1. wolframite NiWO$_{4}$, +1.5% biaxial strain parallel to (010), zero out-of-plane strain: DFT-HSE06 (remark: not the ground state; without LO-TO splitting) top zone-centre optical mode 896 1/cm; vs experiment: unstrained NiWO4 (P2/c): highest zone-centre phonon 887 cm⁻¹ (powder, Raman scattering)
2. Cd$_{3}$Sn$_{3}$S$_{2}$Se$_{4}$ (space group P$\bar{3}$m1), in the unit cell of Pb$_{3}$Sn$_{3}$S$_{2}$Se$_{4}$: DFT-r2SCAN (remark: without LO-TO splitting) top zone-centre optical mode 196 1/cm